First-principles data

Q: What does r2SCAN meta-GGA give for Mg2CoSn (P63/mmc) (-0.5% biaxial strain in the (0001) plane)?
A: The strain normal to the (0001) plane is 0.320 %.

Experiment gives SiC (P63mc) a formation enthalpy of -66.6 kJ/mol, or -0.345 eV/atom (4H).
Task: estimate the DFT (PBEsol) result for 4H-SiC (P63mc) (initial space group P63mc, form 1).
Answer: formation energy -0.27 eV/atom

Q: What does PBE0 give for CuCd2AlTe4 (I-42m)?
A: The volume is 31.3 Å³/atom.

Task: estimate the TASK result for LiNbIrAl (P-42m).
Answer: density of states within about 0.4 eV of the Fermi level 0.159 states/eV per atom

Task: estimate the MACE-MPA-0 (machine-learned potential) result for FePdMg2N (P4/mmm).
Answer: shear modulus (Hill average) 46.15 GPa, Young's modulus (Hill average) 119.6 GPa, elastic constant C11 137.8 GPa, elastic constant C12 47.04 GPa, elastic constant C13 88.08 GPa and elastic constant C33 200.2 GPa

Task: estimate the HSE12s result for SO2 (Aea2) (at 1.5 GPa).
Answer: mean electron effective mass 2.07 m_e

Q: What does DFT (PBEsol) give for CsSbF4 (C2)?
A: The bulk modulus is 16 GPa.

Task: estimate the r2SCAN meta-GGA result for Be2STe (I-42d).
Answer: volume 18.2 Å³/atom

Task: estimate the MACE-MPA-0 (machine-learned potential) result for Ta3TiW2C3 (P3m1) (remark: doubtful: the cell is unstable against strain in DFT).
Answer: elastic constant C44 60.67 GPa, Poisson's ratio (Hill average) 0.332, longitudinal speed of sound in a polycrystal 5.248 km/s, transverse speed of sound in a polycrystal 2.632 km/s and elastic Debye temperature 372.0 K

Task: estimate the r2SCAN meta-GGA result for IrAsTe (Pca21) (uniaxial strain ∥ [010]: -0.75%).
Answer: volume 19.8 Å³/atom

Task: estimate the DFT (PBEsol) result for Zr8In4Cd3Ga (I4/mmm) (uniaxial strain ∥ [001]: -0.5%).
Answer: density of states within about 0.4 eV of the Fermi level 0.730 states/eV per atom, energy relative to the unstrained cell 0.145 meV/atom and uniaxial stress, positive in tension -0.409 GPa

Task: estimate the PET-OMat-S (machine-learned potential) result for YRuIr (Imma).
Answer: volume 18.0 Å³/atom

Q: What does r2SCAN meta-GGA give for Au4MnTe4 (I-42m)?
A: The formation energy is -0.12 eV/atom.

Task: estimate the r2SCAN meta-GGA result for Ga2SbB2As5 (Imm2).
Answer: density 5.511 g/cm³, mean distance to the nearest neighbour 2.256 Å, lattice constant a 3.706 Å, lattice constant b 21.14 Å, lattice constant c 5.056 Å and mean distance from the Sb site to its 4 nearest neighbours 2.716 Å

Q: What does HSE06 hybrid DFT give for VMoPtNi (Pmmm) (remark: doubtful: it includes the strain energy of another functional's geometry)?
A: The formation energy is -0.27 eV/atom.

Experiment gives unstrained CCl3F3Si (C2/m) a volume of 21.24 Å³/atom (diffraction).
Q: What does SevenNet-l3i5+D3(BJ) (machine-learned potential) give for CCl3F3Si (C2/m) (+2.4% uniaxial strain along [100])?
A: The volume is 21.8 Å³/atom.

Task: estimate the r2SCAN meta-GGA result for Sn3PbSe2Te2 (Fmm2).
Answer: lattice constant a 8.768 Å, lattice constant b 12.48 Å, lattice constant c 9.176 Å, density 6.459 g/cm³ and mean distance to the nearest neighbour 2.960 Å

Q: What does r2SCAN+rVV10 give for Ti2SnPtS8 (P3m1) (under biaxial strain of -0.8% in the (0001) plane)?
A: The energy relative to the unstrained cell is 1.678 meV/atom and the mean in-plane stress, positive in tension is -1.535 GPa.

Task: estimate the DFT (PBEsol) result for FeCo3Pd (P-1).
Answer: volume 11.5 Å³/atom

Q: What does SevenNet-0 (machine-learned potential) give for Ti2ZnN MAX phase (shear strain of +3.38% between the [0001] and [11-20] directions)?
A: The energy relative to the unstrained cell is 2.481 meV/atom and the shear stress is 1.797 GPa.

Q: What does r2SCAN meta-GGA give for Sc4Sb3Se (Cmmm) (under biaxial strain of +1% in the (001) plane)?
A: The volume is 24.6 Å³/atom.

Task: estimate the MN12-SX result for LiSeAsS (Cm).
Answer: calculated smallest direct gap 1.045 eV, hole mass (harmonic mean over directions) 0.110 m_e and median energy of the optical transitions 1.691 eV

Q: What does DFT (PBEsol) give for MnFe6Ge6 (Immm)?
A: The density of states within about 0.4 eV of the Fermi level is 0.858 states/eV per atom, the spin polarisation near the Fermi level is -51.07 % and the largest spin moment on one atom is 3.471 μB.

Q: What does HSE06 hybrid DFT give for Nb2MoGe2 (P4/mbm)?
A: The formation energy is -0.38 eV/atom.